DFT results

Formula, Space group, Case, expt., Functional, Remark, Result
ZrSSe, P3m1, -, -, rVV10, without LO-TO splitting, highest zone-center phonon frequency 296 cm⁻¹
ZrGeO4, Cmmm, -, -, MACE-MPA-0 (machine-learned potential), -, formation energy -2.56 eV per atom
rhombohedral MoCoSi4, R-3m, -, -, MACE-MPA-0 (machine-learned potential), -, elastic constant C44 119.9 GPa; Poisson's ratio (Hill average) 0.277; longitudinal speed of sound in a polycrystal 6.817 km/s; transverse speed of sound in a polycrystal 3.786 km/s; elastic Debye temperature 520.3 K
WMoO6, -, "nanosheet, uniaxial strain εxx = +2.4%, x ∥ shortest lattice vector", -, DFT (PBEsol), doubtful, electron affinity 7.09 eV
trigonal PbHgTe2, P3m1, -, -, SCAN, doubtful: it includes the strain energy of another functional's geometry, formation energy -0.15 eV per atom
Mg4As2S, P-6m2, -, -, revPBE+D3(BJ), -, lowest optical phonon at the zone centre (negative if imaginary) -67.82 cm⁻¹
GeSiO4, C2221, +2% biaxial strain in the (001) plane, -, PBEsol+D3(BJ), -, "energy relative to the unstrained cell 0.982 meV/atom; mean in-plane stress, positive in tension 1.032 GPa"
hexagonal LiTaNCl, P-6m2, -, -, PET-OMat-S (machine-learned potential), -, formation energy -0.79 eV per atom
SiO2, P6222, -1.5% biaxial strain in the (10-10) plane, -, DFT (PBE), -, "energy relative to the unstrained cell 3.973 meV/atom; mean in-plane stress, positive in tension -3.042 GPa"
rhombohedral Bi2O3, R-3c, -, Bi2O3 (P-421c): volume = 16.91 Å³/atom (diffraction), DFT (PBE), -, volume 16.9 Å³ per atom
M'-type YTaO4, -, +2% uniaxial strain parallel to [010], unstrained YTaO4 (C2/c): band gap = 5.0 eV (transmittance), HSE06@PBE, -, calculated smallest direct gap 6.334 eV
CeZrNi4, F-43m, +1% uniaxial strain along [111], -, DFT (PBEsol), -, volume 14.2 Å³ per atom
hexagonal MnTe, P63/mmc, -, "ordered moment = 4.35 μB (single crystal, for Mn, single-crystal neutron diffraction at 90 K)", DFT (PBEsol), -, mean Fermi velocity 3.315 10⁵ m/s; largest spin moment on one atom 3.743 μB
trigonal WMoS3Se, P3m1, "+2% equibiaxial strain in (0001), other strain components zero", -, PBE+D3(BJ), -, calculated band gap 0.42 eV
tetragonal SnGeSi6, P-42m, under an applied pressure of 1.5 GPa, -, PBE0@PBE, -, calculated band gap 1.23 eV
orthorhombic Mn2Cu9Bi3, Amm2, -, -, DFT (PBE), -, largest spin moment on one atom 3.750 μB
monoclinic Re4Te7S, Cm, -, -, PET-OMat-S (machine-learned potential), doubtful: it includes the strain energy of another functional's geometry, formation energy 0.04 eV per atom
W4S3Se4Te, P3m1, at 1 GPa, -, r²SCAN+D3(BJ), -, change in volume -2.056 %
Sr2RuSnO6, C2/m, +0.5% uniaxial strain along [100], -, DFT (PBEsol), -, net magnetic moment 0.20 μB per atom
NaS, Pm-3m, -, -, DFT (r2SCAN), doubtful: it includes the strain energy of another functional's geometry, energy relative to the P63/mmc structure 422.6 meV/atom
monoclinic MnCoFe2, C2/m, -, -, DFT (r2SCAN), -, net magnetic moment 2.52 μB per atom
Li4Nb3Mn3Te2O16, Cm, -, -, DFT (r2SCAN), not the ground state, shortest distance from Mn to its first shell of neighbours 2.066 Å; longest distance from Mn to its first shell of neighbours 2.307 Å
orthorhombic BiNiO3, Pnma, +2% biaxial strain in the (001) plane, -, CHGNet 0.3.0 (machine-learned potential), -, "energy relative to the unstrained cell 5.260 meV/atom; mean in-plane stress, positive in tension 3.058 GPa"
monoclinic Nb3WC2, Cm, +0.5% uniaxial strain parallel to [001], -, DFT (r2SCAN), -, longest distance from C to its first shell of neighbours 2.204 Å; mean transverse strain -0.121 %
triclinic CoMn2ReO6, P-1, -, -, PBE+U, -, volume 11.0 Å³ per atom
cubic CsCdCl3, Pm-3m, +1.5% biaxial strain in the (001) plane, unstrained CsCdCl3 (P63/mmc): optical gap = 4.75 eV (optical absorption), DFT (PBE), -, calculated band gap 1.64 eV
monoclinic InGaO3, C2/m, -, -, DFT (PBEsol), -, lattice constant a 11.23 Å; lattice constant b 3.151 Å; lattice constant c 6.758 Å; density 6.668 g/cm³; mean distance to the nearest neighbour 1.972 Å; β of the conventional cell 104.3 °
LaNi3, R-3m, -, -, DFT (PBE), doubtful, density of states within about 0.4 eV of the Fermi level 0.832 states/eV per atom
RbAlBr4, P21/c, -, -, PET-OMat-S (machine-learned potential), -, volume 32.8 Å³ per atom
tetragonal Cs2PdBr4, P4/mmm, -, -, HSE06@PBE, -, calculated smallest direct gap 2.868 eV
orthorhombic LaVN2Br2, Pmm2, lattice parameters set to LaNbN2Br2 values, -, PBE+D3(BJ), -, mean distance to the nearest neighbour 2.329 Å; mean distance from the V site to its 4 nearest neighbours 2.023 Å
tetragonal Ca2ScNbO6, P4/mmm, -, -, DFT (PBEsol), doubtful, hole mass (harmonic mean over directions) 0.712 m_e